Simulation summary

RuAl (P6₃/mmc) by r2SCAN meta-GGA => computed energy gap 0.0 eV [experiment: RuAl (Pm-3m): band gap = 0 eV (metallic, no gap)]